DFT results

(101̄0) trigonal Ag₃Mg₄Rh₂ surface (P3̄m1), 7.7 Å thin film; LDA; work function: 3.80 eV
FeBi2O6 (P42/mnm), As substituting for Bi, 1 in 8; r2SCAN; substitution energy: -0.57 eV
rhombohedral C₄Nb₃W (R3̄m), Mo replacing W (MoW), site fraction 1/4; PET-OMAD-S (machine-learned potential); substitution energy: -0.16 eV
monoclinic CsCuNaP (P2₁/m); r2SCAN; volume: 28.6 Å³/atom
FeAsO4 (Pmn21), Ge substituting for Fe, 1 in 4; r2SCAN (remark: not the ground state); theoretical widest gap near the Fermi level: 1.130 eV; theoretical gap between filled and empty levels: 0.000 eV
Ge3C2 (Imm2); LDA; density of states within about 0.4 eV of the Fermi level: 0.068 states/eV per atom
tetragonal AuCu₂ (I4₁/amd); HSE06 (remark: doubtful: it includes the strain energy of another functional's geometry); energy of formation: -0.07 eV/atom
Au₂Pt₃, (0001)-oriented film, around 12 Å thick, {111} surface in the parent cubic setting, substitutional Ni on the outermost Pt sites; PBEsol+SOC; density of states within about 0.2 eV of the Fermi level: 1.707 states/eV per atom; largest spin moment on one atom: 0.624 μB; largest orbital moment on one atom, in size: 0.072 μB
cubic AgMgPdY (F4̄3m); PBEsol; volume: 19.5 Å³/atom
hexagonal RbNiBr₃ (rubidium nickel tribromide) (P6₃/mmc), (101̄0)-oriented surface, 12.5 Å thin film; HISS (remark: not the ground state); theoretical band gap: 4.13 eV
(100) orthorhombic Cd₂S₄SeZn₃ surface (Imm2), 3.9 Å thin film; r2SCAN; electron affinity: 3.38 eV
Sc4Ag2ZnGa (R-3m); PBEsol; lowest optical phonon at the zone centre (negative if imaginary): 61.77 cm⁻¹
α-PbO2-type titanium(IV) oxide; SevenNet-0 (machine-learned potential); volume: 10.5 Å³/atom; vs experiment: TiO2 (P42/mnm): volume 10.39 Å³/atom (300 K, diffraction)
monoclinic Ge₂Sc₂Se₅ (Cm); LDA (remark: doubtful); mean electron mass: 0.84 m_e
cubic Nb₃Se (Pm3̄n); HSE06; theoretical band gap: 0.00 eV
(110) tetragonal Al₂AuTi₃ surface (P4/mmm), 6.0 Å thin film; EAM (force field); surface energy: 1.11 J/m2
Mg3HgTe4 (P-43m); r2SCAN; bulk modulus: 38 GPa
BaGa3 (P63/mmc), (10-11) surface, 14.5 Å film; HSE06; theoretical band gap: 0.00 eV
rhombohedral AgO₄₂Ti₁₄Zn₁₃ (R3); r2SCAN+D3(BJ); largest spin moment on one atom: 0.421 μB
tetragonal Mn₃Si₄ (I4/mmm); PBEsol+DMFT; largest lasting moment of a d shell in the paramagnet: 0.450 μB; largest instantaneous moment of a d shell: 1.843 μB
orthorhombic FeRu₂Sn₃ (Imma); PET-OMat-S (machine-learned potential); shear modulus (Hill average): 62.93 GPa; Young's modulus (Hill average): 161.6 GPa; highest zone-centre vibration of the computed cell: 237.5 cm⁻¹; energy of mixing from FeSn and RuSn in the P6/mmm structure: -58.23 meV/atom; Poisson's ratio (Hill average): 0.284; longitudinal speed of sound in a polycrystal: 4.902 km/s
orthorhombic BaCu₂Si (Pmmn), neutral Cu self-interstitial (Cuᵢ), 32-atom supercell, elemental reference states; HSE06 (remark: doubtful: it includes the strain energy of another functional's geometry); defect formation energy: 1.69 eV
tetragonal Cs₂AgBiCl₆ (caesium silver bismuth chloride) (I4/m); SG4 (remark: doubtful); hole mass (harmonic mean over directions): 0.407 m_e
(010) orthorhombic AsCoMg surface (Pnma), 9.8 Å thin film; PBEsol; surface energy: 1.26 J/m2
monoclinic BiSSbSeTe (C2/m); r2SCAN+D3(BJ); volume: 29.0 Å³/atom
tetragonal Nb₂Rh₉Zn (P4/mmm); optB88-vdW; density of states within about 0.4 eV of the Fermi level: 0.867 states/eV per atom
rhombohedral CoGe₂Sr (R3̄m), neutral Ge vacancy (VGe), 32-site supercell; r2SCAN+rVV10 (remark: doubtful); net spin moment of the cell: 7.627 μB
orthorhombic GaMg₆Zn (Amm2); PBEsol; density of states within about 0.4 eV of the Fermi level: 0.385 states/eV per atom
tetragonal Cs₄HITe (I4mm); r2SCAN; elastic Debye temperature: 103.3 K
tetragonal Ag₂Cu₂S₄Ti (I4̄2m), Sb replacing S (SbS), site fraction 1/16; WC; theoretical widest gap near the Fermi level: 0.953 eV; theoretical gap between filled and empty levels: 0.000 eV
monoclinic Cd₃Mg₄Se₈Te₂Zn₃ (Cm); SevenNet-l3i5+D3(BJ) (machine-learned potential); energy of mixing from Mg2Zn3Se4Te and Mg2Cd3Se4Te in the R3m structure: -0.028 meV/atom
monoclinic AgCrSrTe₃ (P2₁/m); PBEsol; elastic Debye temperature: 191.6 K